{"formula": "3C-SiC", "sg": "F-43m", "case": "-1.2% biaxial strain in the (001) plane", "xc": "PBEsol", "mass density [g/cc]": 3.273, "mean nearest-neighbour distance [Å]": 1.876, "distance from carbon to the closest atom in its first coordination shell [Å]": 1.876, "distance from C to its farthest first-shell neighbor [Å]": 1.876, "ε_zz (z normal to the (001) plane) [%]": 0.834, "lab value": "unstrained SiC (3C, F-43m): density 3.21 g/cm³"}
{"formula": "W3Ta2", "sg": "R-3m", "xc": "PBEsol", "mass density [g/cc]": 18.55, "mean nearest-neighbour distance [Å]": 2.740, "lattice parameter a [Å]": 4.508, "cell length c [Å]": 13.94, "average of the 8 shortest interatomic distances from the Ta site [Å]": 2.787}
{"formula": "MoCu", "sg": "P4/nmm, No. 129", "xc": "PBEsol", "mass density [g/cc]": 9.692, "mean nearest-neighbour distance [Å]": 2.552, "lattice parameter a [Å]": 3.156, "cell length c [Å]": 5.488, "average of the 14 shortest interatomic distances from the Mo site [Å]": 2.806}
{"formula": "Hg2S", "sg": "Pn-3m", "xc": "r2SCAN", "mass density [g/cc]": 6.456, "mean nearest-neighbour distance [Å]": 2.625, "lattice parameter a [Å]": 6.063, "average of the 2 shortest interatomic distances from the Hg site [Å]": 2.625}
{"formula": "NaCl-type scandium monosulphide", "xc": "PBEsol", "mass density [g/cc]": 3.753, "mean nearest-neighbour distance [Å]": 2.573, "lattice parameter a [Å]": 5.147, "average of the 6 shortest interatomic distances from the S site [Å]": 2.573, "lab value": "density 3.66 g/cm³ (x-ray), a = 5.192 Å (NaCl type)"}
{"formula": "half-Heusler ScNiSb", "sg": "F-43m", "xc": "PBEsol", "mass density [g/cc]": 6.808, "mean nearest-neighbour distance [Å]": 2.614, "lattice parameter a [Å]": 6.036, "average of the 8 shortest interatomic distances from the Ni site [Å]": 2.614, "lab value": "a = 6.07 Å (X-ray diffraction)"}
{"formula": "zinc-blende GaAs", "sg": "F-43m", "case": "-1.2% biaxial strain in the (001) plane", "xc": "PBEsol", "mass density [g/cc]": 5.369, "mean nearest-neighbour distance [Å]": 2.440, "distance from gallium to the closest atom in its first coordination shell [Å]": 2.440, "distance from Ga to its farthest first-shell neighbor [Å]": 2.440, "ε_zz (z normal to the (001) plane) [%]": 1.071, "lab value": "unstrained GaAs (cubic, F-43m): density 5.32 g/cm³ (298 K)"}
{"formula": "C15 NaAu2", "xc": "PBEsol", "mass density [g/cc]": 11.68, "mean nearest-neighbour distance [Å]": 2.915, "lattice parameter a [Å]": 7.797, "average of the 6 shortest interatomic distances from the Au site [Å]": 2.757, "lab value": "a = 7.79 Å (C15 (Cu2Mg type))"}
{"formula": "Ba (elemental barium)", "sg": "Im-3m, No. 229", "xc": "PBEsol", "mass density [g/cc]": 3.918, "mean nearest-neighbour distance [Å]": 4.229, "lattice parameter a [Å]": 4.883, "average of the 8 shortest interatomic distances from the Ba site [Å]": 4.229, "lab value": "density 3.7 g/cm³, a = 5.025 Å (cI2)"}
{"formula": "beta-tin Si", "sg": "I41/amd", "xc": "PBEsol", "mass density [g/cc]": 3.107, "mean nearest-neighbour distance [Å]": 2.488, "lattice parameter a [Å]": 4.802, "cell length c [Å]": 2.604, "smallest separation between any silicon atom and another atom [Å]": 2.488, "lab value": "Si (phase not stated): density 2.33 g/cm³ (p+ diffused layer)"}
{"formula": "rock-salt zinc monoxide", "xc": "PBEsol", "mass density [g/cc]": 6.956, "mean nearest-neighbour distance [Å]": 2.134, "lattice parameter a [Å]": 4.267, "smallest separation between any zinc atom and another atom [Å]": 2.134, "lab value": "density 6.91 g/cm³ (rock salt), a = 4.27 Å (rock salt, 298 K, high-pressure phase, extrapolated to zero pressure, high-pressure X-ray diffraction)"}
{"formula": "cubic cerium(IV) oxide", "case": "(001) in-plane biaxial strain of +1.5%", "xc": "r2SCAN", "mass density [g/cc]": 6.971, "mean nearest-neighbour distance [Å]": 2.370, "distance from oxygen to the closest atom in its first coordination shell [Å]": 2.370, "distance from O to its farthest first-shell neighbor [Å]": 2.370, "ε_zz (z normal to the (001) plane) [%]": -0.847, "lab value": "unstrained CeO2 (fluorite, Fm-3m): density 7.13 g/cm³"}
{"formula": "CaScGeH", "sg": "P-6m2", "xc": "PBEsol", "mass density [g/cc]": 3.506, "mean nearest-neighbour distance [Å]": 2.366, "lattice parameter a [Å]": 4.521, "cell length c [Å]": 4.247, "d_avg (Sc site to first-shell neighbours) [Å]": 2.123}
{"formula": "K4H3Br", "sg": "Pm-3m", "xc": "PBEsol", "mass density [g/cc]": 1.784, "mean nearest-neighbour distance [Å]": 3.031, "lattice parameter a [Å]": 6.062, "mean separation ⟨d⟩ between bromine and its 6 closest neighbors [Å]": 3.031, "mean separation ⟨d⟩ between hydrogen and its 6 closest neighbors [Å]": 3.031}
{"formula": "zinc-blende SiGe", "sg": "F-43m, No. 216", "xc": "PBEsol", "mass density [g/cc]": 3.941, "mean nearest-neighbour distance [Å]": 2.398, "lattice parameter a [Å]": 5.537, "average of the 4 shortest interatomic distances from the Si site [Å]": 2.398}
{"formula": "fluorite-type strontium dichloride", "sg": "Fm-3m, No. 225", "case": "(001) in-plane biaxial strain of +2%", "xc": "PBEsol", "mass density [g/cc]": 3.112, "mean nearest-neighbour distance [Å]": 3.018, "distance from chlorine to the closest atom in its first coordination shell [Å]": 3.018, "distance from Cl to its farthest first-shell neighbor [Å]": 3.018, "ε_zz (z normal to the (001) plane) [%]": -1.083, "lab value": "unstrained SrCl2 (Fm-3m): density 3.094 g/cm³"}